Computed values

We ran HSE06 on Rb2AgRhCl6 in Fm-3m and found that its formation energy is -1.31 eV/atom.

We ran r2SCAN on SiO2 in Cc ((001)-plane biaxial strain: -0.75%) and found that its mean electron effective mass is 0.55 m_e. As measured, SiO2 (amorphous) has an electron mass of 0.5 m_e (film, tunnelling effective mass, thermally grown thin oxide, Fowler-Nordheim tunnelling).

When HfZrI4Cl2 in C2 (+1% biaxial strain in the (001) plane) is calculated with rev-vdW-DF2 (remark: doubtful), the density of states within about 0.2 eV of the Fermi level is 0.515 states/eV per atom.

When Co5Ru4 in I4/mmm is calculated with rSCAN, the computed band gap is 0.00 eV.

We ran LDA on In2GaAlN4 in Amm2 (remark: doubtful: it includes the strain energy of another functional's geometry) and found that its formation energy is -0.63 eV/atom.

We ran PBEsol on Rb2FeO4 in Cmcm and found that its volume is 19.5 Å³/atom.

We ran r2SCAN on Zr2MoC2 in P-6m2 and found that its formation energy is -0.60 eV/atom.

We ran r2SCAN on Ba2BiTaO6 in Amm2 (remark: doubtful) and found that its hole mass (harmonic mean over directions) is 0.285 m_e.

When TaPt4SSe9 in P3m1 is calculated with LDA, the density of states within about 0.4 eV of the Fermi level is 0.275 states/eV per atom.

We ran rVV10 on C7H5NS5 in P-1 (-0.5% uniaxial strain along [100]) (remark: doubtful) and found that its hole mass (harmonic mean over directions) is 1.641 m_e.

When Co4PdAl5 in P4/mmm is calculated with PET-OMat-S (machine-learned potential), the shear modulus (Hill average) is 88.57 GPa, the Young's modulus (Hill average) is 226.1 GPa, the elastic constant C11 is 273.8 GPa, the elastic constant C12 is 96.17 GPa, the elastic constant C13 is 139.9 GPa and the elastic constant C33 is 218.2 GPa.

When BaLaN in P4/nmm is calculated with SG4, the formation energy is -0.75 eV/atom.

When Ba2Bi2O7 in C2/m ((010)-plane biaxial strain: -2.4%) is calculated with PBEsol, the volume is 21.0 Å³/atom.

When PbSn2Se3 in Immm (ε_biax = +2.25% in the (001) plane, all other strains zero) is calculated with r2SCAN, the mean distance to the nearest neighbour is 3.049 Å, the shortest distance from Se to its first shell of neighbours is 3.032 Å and the longest distance from Se to its first shell of neighbours is 3.112 Å.

We ran r2SCAN+D3(BJ) on C3H6N8O6 in P-1 (at a pressure of 1 GPa) (remark: doubtful: two programs disagree under rVV10) and found that its lattice constant c is 10.25 Å. Experimentally, C3H6N8O6 (P-1) has a = 6.401, b = 7.644, c = 10.107 Å (single crystal, 298 K, single-crystal X-ray diffraction, on the paper's own axes).

We ran r2SCAN on SrMg3PbN4 in Cm ([001] axis strained uniaxially by -1.5%) and found that its longest distance from N to its first shell of neighbours is 2.292 Å and its mean transverse strain is 0.384 %.

We ran OFR2 on MgGeSbAs in Ama2 (C2-ordered, unlike-pair fraction 58%) and found that its density of states within about 0.4 eV of the Fermi level is 0.270 states/eV per atom.

We ran PBEsol on SnGe2Pb2 in Imm2 and found that its formation energy is 0.22 eV/atom.

When Si2SO3 in Cc (P1-ordered, unlike-pair fraction 54%) is calculated with r2SCAN, the formation energy is -2.43 eV/atom.

When HfNAt in Pmmn is calculated with rev-vdW-DF2, the formation energy is -1.53 eV/atom.

We ran r2SCAN on PtCo4Ni3 in Pmm2 (-1% biaxial strain in the (010) plane) and found that its density of states within about 0.2 eV of the Fermi level is 0.893 states/eV per atom, its spin polarisation near the Fermi level is -69.04 % and its largest spin moment on one atom is 1.964 μB.

When AgAlTiSe4 in I-4 is calculated with LDA, the volume is 24.0 Å³/atom.

When B19 TiAu ([010] axis strained uniaxially by +0.75%) is calculated with PBEsol, the volume is 16.3 Å³/atom. Measurements on unstrained TiAu (Pm-3m) find a volume of 17.23 Å³/atom (diffraction).

When HfCrRuAl in F-43m (FM configuration) is calculated with SCAN+rVV10, the largest spin moment on one atom is 3.133 μB.

When Mg3OSe2 in Immm is calculated with SevenNet-l3i5 (machine-learned potential), the formation energy is -1.48 eV/atom.

We ran PBEsol+DMFT on Ni2FeAl in Fm-3m and found that its computed band gap is 0.00 eV.

We ran MACE-MPA-0 (machine-learned potential) on Sr2Cu3O5 in Cmmm ((010)-plane biaxial strain: -2%) and found that its volume is 13.2 Å³/atom.

When Pd3Te8 in R-3 is calculated with PBEsol, the volume is 24.6 Å³/atom.

When C24H10F24N10Rh2 in P-1 (at a pressure of 0.5 GPa) is calculated with HISS, the computed band gap is 5.27 eV.

When ordered VSe0.25Te1.75 in P3m1 is calculated with vdW-DF2, the formation energy is -0.27 eV/atom.

We ran r2SCAN on CoNi2Pd2 in I4/mmm and found that its density of states within about 0.2 eV of the Fermi level is 1.090 states/eV per atom, its spin polarisation near the Fermi level is -68.71 % and its largest spin moment on one atom is 2.028 μB.

When TlMgSbBr6 in P312 is calculated with vdW-DF3-opt2, the formation energy is -1.20 eV/atom.